First-principles data

formula; symmetry; case; method; remark; result; lab value
AgMgCl3; R-3; -; DFT-PBEsol; -; bulk modulus 44 GPa; -
IrNaTe2; P-3m1; -; DFT (r2SCAN); -; volume 25.1 Å³/atom; -
HfPd3; Pm-3m; -; vdW-DF-cx; -; volume 15.6 Å³/atom; HfPd3 (P63/mmc): volume 15.57 Å³/atom (diffraction)
La4N3; Pm-3m; fixed Y4N3 cell; DFT (r2SCAN); -; "mean distance to the nearest neighbour 2.450 Å; mean distance from the La site to its first shell of neighbours 2.450 Å"; -
Y2Sc3In2N7; R3m; -; PET-OMat-S (machine-learned potential); -; "shear modulus (Hill average) 100.7 GPa; Young's modulus (Hill average) 252.1 GPa; elastic constant C11 329.4 GPa; elastic constant C12 101.5 GPa; elastic constant C13 84.62 GPa; elastic constant C33 323.2 GPa"; -
Sr2Li3NaS4; Cm; -; DFT (r2SCAN); -; volume 21.6 Å³/atom; -
HfAlC2; P4/mmm; -; hybrid DFT (HSE06); -; "density of states within about 0.2 eV of the Fermi level 0.508 states/eV per atom; mean Fermi velocity 4.773 10⁵ m/s"; -
SrCO3; R3m; -; SevenNet-0 (machine-learned potential); -; "elastic constant C44 19.52 GPa; Poisson's ratio (Hill average) 0.263; longitudinal speed of sound in a polycrystal 4.823 km/s; transverse speed of sound in a polycrystal 2.735 km/s; elastic Debye temperature 380.8 K"; SrCO3 (Pnma): longitudinal speed of sound 5.3 km/s (isotropic average from Brillouin elastic constants), transverse speed of sound 2.8 km/s (isotropic average from Brillouin elastic constants)
FeCr2S4; C2/m; -0.8% biaxial strain in the (001) plane; DFT (r2SCAN); without LO-TO splitting; highest zone-center phonon frequency 450 cm-1; unstrained FeCr2S4 (cubic spinel, Fd-3m): highest zone-centre phonon 380 cm⁻¹ (single crystal, FIR reflectivity)
Zn4Hg3S7; I-4m2; -; PET-OMAD-S (machine-learned potential); without LO-TO splitting; highest zone-center phonon frequency 309 cm-1; -
AlGaBN3; Imm2; -; DFT-PBEsol; -; formation energy -0.89 eV/atom; -
ZrLiNaF6; P312; -; hybrid DFT (HSE06); without LO-TO splitting; highest zone-center phonon frequency 581 cm-1; -